DFT results

With DFT (PBEsol), we obtain for MgLi2SiSeS3 [#8] a theoretical band gap of 2.82 eV.
With DFT (r2SCAN), we obtain for a (11-20) slab of Zr2AlN (zirconium aluminum nitride) [#166] (6.4 Å thick layer) a theoretical band gap of 0.00 eV.
With HSE06+D3(BJ), we obtain for ordered W0.5Mo0.5S0.5Te1.25Se0.25 [#8] a theoretical band gap of 1.23 eV.
With HISS, we obtain for a (11-20)-oriented ordered Cd0.25Zn0.75S surface [#160] (5.8 Å thick layer) a theoretical band gap of 3.84 eV. In the lab, Cd0.25Zn0.75S (alloy, P63mc) shows a band gap of 3.2 eV (film, optical absorption).
With HSE03, we obtain for a sheet of orthorhombic CuGeO3 [Pmma] (1 layer) (remark: not the ground state) a theoretical band gap of 3.02 eV. In experiments on bulk CuGeO3 (orthorhombic chain germanate, Pmma), the band gap is 3.5 eV (optical absorption).
With DFT-LDA, we obtain for Mg5Zn4 intermetallic [#139] a theoretical band gap of 0.00 eV.
With DFT (r2SCAN), we obtain for the (11-20) surface of Rh2Co5 [R-3m] (3.8 Å film) a theoretical band gap of 0.00 eV.
Calculations on a (100) slab of SrAu4ZnIn intermetallic [#119] (7.1 Å thick layer) with hybrid DFT (HSE06) yield a theoretical band gap of 0.00 eV.
With hybrid DFT (HSE06), we obtain for a (110) slab of MoNiP (molybdenum nickel phosphide) [#62] (9.2 Å thick layer) a theoretical band gap of 0.00 eV. In experiments on bulk MoNiP (Fe2P type, P-62m), the band gap is 0 eV (a metal, no gap).
With hybrid DFT (HSE06), we obtain for a slab model of the (101) surface of RhSn2 intermetallic (thickness: approx. 11 Å) a theoretical band gap of 0.00 eV.
With r2SCAN+rVV10, we obtain for a (10-10) slab of MgNi2In intermetallic [#194] (11.1 Å thick layer) a theoretical band gap of 0.00 eV.
With hybrid DFT (HSE06), we obtain for the (11-20) surface of MnSb2O6 [P-31m] (5.2 Å film) (remark: doubtful: the cell's symmetry or starting geometry may have kept it from a lower structure) a theoretical band gap of 1.00 eV. Experiment gives MnSb2O6 (P321) a band gap of 1.78 eV (nanostructure, photoacoustic spectroscopy).
Calculations on a slab model of the (10-10) surface of Na3Ba3As2Bi (slab thickness of about 7 Å, surface indexed in the ordered cell) with DFT (PBEsol) yield a theoretical band gap of 0.20 eV.
Calculations on Rb6Li2Ag4Bi3Sb [#8] with hybrid DFT (HSE06) yield a theoretical band gap of 1.09 eV.
Calculations on the (001) surface of CoNiSi [Pnma] (14.0 Å film) with optB86b-vdW yield a theoretical band gap of 0.00 eV.
With PBEsol+D3(BJ), we obtain for a slab model of the (110) surface of MgAuIn intermetallic (~9 Å thick, outermost Au replaced by Hg) a theoretical band gap of 0.00 eV.
With hybrid DFT (HSE06), we obtain for a (001) slab of CdAs2 (cadmium arsenide) [#92] (20.6 Å thick layer) a theoretical band gap of 1.65 eV. As measured, bulk CdAs2 (tetragonal, I4122) has a band gap of 1.0 eV.
With DFT (r2SCAN), we obtain for a (11-20)-oriented ordered In0.25Al0.75Sb surface [#160] (4.4 Å thick layer) a theoretical band gap of 1.66 eV.
Calculations on a (010)-oriented ordered Ga0.5Al1.5NP surface [#8] (6.9 Å thick layer) with DFT-LDA yield a theoretical band gap of 1.49 eV.
Calculations on the (100) surface of Rb2SrSn2Se4 [C2/m] (7.9 Å film) with HSE12s yield a theoretical band gap of 2.03 eV.
Calculations on a (110) slab of TaRu2Fe intermetallic [#225] (8.6 Å thick layer) with DFT (PBEsol) yield a theoretical band gap of 0.00 eV.
Calculations on a (11-20)-oriented CoPbO6At surface [#149] (7.8 Å thick layer) with SOGGA (remark: doubtful: the gap is so narrow that the bands may be crossed or inverted) yield a theoretical band gap of 0.10 eV.
With hybrid DFT (HSE06), we obtain for a (010) slab of Sc6Zn5Sn intermetallic [#65] (21.3 Å thick layer) a theoretical band gap of 0.00 eV.
With hybrid DFT (HSE06), we obtain for a (100) slab of AuSn5P4 (gold tin phosphide) [#139] (7.8 Å thick layer) a theoretical band gap of 0.00 eV.
Calculations on a (010) film of CaNiAl (about 8 Å thick (on the ordered crystal's own axes), with Co for the outermost Ni) with HSEsol yield a theoretical band gap of 0.00 eV.
With hybrid DFT (HSE06), we obtain for Zr4GaPN2 [#187] a theoretical band gap of 0.00 eV.
With DFT (r2SCAN), we obtain for Co2PtNiAl2 intermetallic [#99] a theoretical band gap of 0.00 eV.
With r2SCAN+SOC, we obtain for a (101)-oriented Nb5SiAs2 surface [#140] (11.4 Å thick layer) a theoretical band gap of 0.00 eV.
With HSE06+D3(BJ), we obtain for a free-standing 2D crystal of IrNi3Se8 (iridium nickel selenide) [#164] (3 layers thick) a theoretical band gap of 0.00 eV.
Calculations on ScNi3PtAu intermetallic [#160] with hybrid DFT (HSE06) yield a theoretical band gap of 0.00 eV.
Calculations on a (110) slab of KAgC2 (potassium silver carbide) [#123] (9.0 Å thick layer) with r2SCAN+rVV10 yield a theoretical band gap of 2.60 eV.
With hybrid DFT (HSE06), we obtain for a (100) slab of Y8IrZn2 intermetallic [#12] (8.4 Å thick layer) a theoretical band gap of 0.00 eV.